DFT results

compound	space group	theory	remark	calculated band gap [eV]	observed
Sr₂ErBiO₆	P2₁/c	hybrid DFT (HSE06)	4f levels left out	3.79	-
RbNa₂YI₆	C2	hybrid DFT (HSE06)	-	4.19	-
MgB₂O₄	Pbcn	r2SCAN+rVV10	-	5.86	-
LiVO3	P21/c	DD-r2SCANH	-	5.91	LiVO3 (C2/c): band gap 3.1 eV (powder, 295 K, diffuse reflectance)
ZrSnSe₄	P3̄m1	hybrid DFT (HSE06)	-	1.09	-
Y₃InO₆	Ia3̄	HSEsol	-	4.01	Y1.5In0.5O3 (alloy, Ia-3): band gap 4.7 eV (film, UV-vis transmission)
Zn₃Ta₂O₈	C2/c	hybrid DFT (HSE06)	-	5.55	band gap 4.5 eV (powder, UV-Vis diffuse reflectance)
HfTi₂N₄	Cmcm	DFT (r2SCAN)	-	0.00	-
Mg₂ZrSn	P4/mmm	r2SCAN+rVV10	-	0.00	-
KIrSe₂	R3̄m	G0W0 with spin-orbit coupling	-	1.72	-
MgCd₂Se₃	Imm2	DD-r2SCANH with spin-orbit coupling	-	2.60	-
Mn6FeCo5	Immm	DFT (r2SCAN)	-	0.00	-
Ba₂Mg₃H₁₀	C2/m	r2SCAN+rVV10	-	3.58	-
ordered Mg₀.₅Cd₀.₅O	Pmc2₁	hybrid DFT (HSE06)	-	2.67	-
SnVO₄	I4₁md	hybrid DFT (HSE06)	-	2.74	-
SrCa₂WN₄	Pbca	DD-r2SCANH with spin-orbit coupling	-	4.33	-